{"formula": "SrSnF4", "sg": "P4/nmm, #129", "xc": "r²SCAN+rVV10", "E_f [eV atom⁻¹]": -3.33}
{"formula": "YRuSn2", "sg": "Cmcm, #63", "xc": "PBEsol", "E_f [eV atom⁻¹]": -0.56}
{"formula": "BaMg2Al2", "sg": "I4/mmm, #139", "xc": "r2SCAN", "E_f [eV atom⁻¹]": -0.17}
{"formula": "ThRhGeH", "sg": "P-6m2", "xc": "r2SCAN", "E_f [eV atom⁻¹]": -0.85}
{"formula": "TlPaO4", "sg": "P4/nbm, #125", "xc": "PBEsol", "E_f [eV atom⁻¹]": -2.38}
{"formula": "Lu4ReRu", "sg": "P4/mmm, #123", "xc": "r2SCAN", "E_f [eV atom⁻¹]": -0.19}
{"formula": "Cu2SiS3", "sg": "Imm2", "xc": "HSE06", "E_f [eV atom⁻¹]": -0.57}
{"formula": "NaBaAs", "sg": "F-43m", "xc": "r²SCAN+rVV10", "E_f [eV atom⁻¹]": -1.01}
{"formula": "InReO4", "sg": "I4_1/a, #88", "xc": "r²SCAN+rVV10", "E_f [eV atom⁻¹]": -1.58}
{"formula": "Hg4SiO4", "sg": "I4_1/a, #88", "xc": "r2SCAN", "E_f [eV atom⁻¹]": -1.17}
{"formula": "MnCoAl2", "sg": "P4/mmm, #123", "xc": "r2SCAN", "E_f [eV atom⁻¹]": -0.41}
{"formula": "Sc4PbCBi", "sg": "I4mm, #107", "xc": "PBEsol", "E_f [eV atom⁻¹]": -0.73}
{"formula": "Mg2P2Se6", "sg": "R-3", "xc": "r2SCAN", "E_f [eV atom⁻¹]": -0.73}
{"formula": "BiTeCl", "sg": "P21/m", "xc": "r²SCAN+rVV10", "E_f [eV atom⁻¹]": -0.68, "observed": "BiTeCl (P63mc): formation enthalpy -165.2 kJ/mol, or -0.5709 eV/atom (298 K, from decomposition vapour pressure data)"}
{"formula": "Rb2LiScF6", "sg": "Fm-3m, #225", "xc": "r2SCAN", "E_f [eV atom⁻¹]": -3.60}
{"formula": "BaRhPbBi", "sg": "Cmcm, #63", "xc": "r²SCAN+rVV10", "E_f [eV atom⁻¹]": -0.59}
{"formula": "BaPdB2O5", "sg": "C2", "xc": "r2SCAN", "E_f [eV atom⁻¹]": -2.30}
{"formula": "AgBiP2S6", "sg": "C2, #5", "xc": "HSE06", "E_f [eV atom⁻¹]": -0.32}
{"formula": "Zr3Cd", "sg": "I4/mmm, #139", "case": "treated as non-magnetic", "xc": "r2SCAN", "E_f [eV atom⁻¹]": -0.08}
{"formula": "LiCuS", "sg": "Cmme, #67", "xc": "HSE06", "E_f [eV atom⁻¹]": -0.88}
{"formula": "ZrSnPo", "sg": "P4/nmm, #129", "xc": "r2SCAN", "E_f [eV atom⁻¹]": -0.60}
{"formula": "CaGeSe2", "sg": "P21/m", "xc": "r2SCAN", "E_f [eV atom⁻¹]": -1.23}
{"formula": "CdUO4", "sg": "Cmmm", "xc": "r2SCAN", "E_f [eV atom⁻¹]": -2.66}
{"formula": "gamma-manganese sulfide", "xc": "r2SCAN", "E_f [eV atom⁻¹]": -1.12, "observed": "MnS (alabandite, Fm-3m): formation enthalpy -49 kcal/mol (298 K)"}
{"formula": "Ba7B16O31", "sg": "C2", "xc": "r2SCAN", "E_f [eV atom⁻¹]": -2.85}
{"formula": "NaPbBi", "sg": "P-6m2, #187", "xc": "LDA", "E_f [eV atom⁻¹]": -0.18}
{"formula": "InSbS2", "sg": "P1", "xc": "r2SCAN", "E_f [eV atom⁻¹]": -0.32}
{"formula": "Ca3SnO", "sg": "P63/mmc", "xc": "HSE06", "E_f [eV atom⁻¹]": -1.66}
{"formula": "BaAc2Te4", "sg": "I-42d, #122", "xc": "r²SCAN+rVV10", "E_f [eV atom⁻¹]": -2.01}
{"formula": "Rb2NaY(BO3)2", "sg": "P-3m1, #164", "xc": "HSE06", "E_f [eV atom⁻¹]": -2.54}
{"formula": "RbBe2F5", "sg": "R32, #155", "xc": "r2SCAN", "E_f [eV atom⁻¹]": -3.42}
{"formula": "Li5Cu3Co2O10", "sg": "C2/m, #12", "xc": "r²SCAN+U", "E_f [eV atom⁻¹]": -1.43}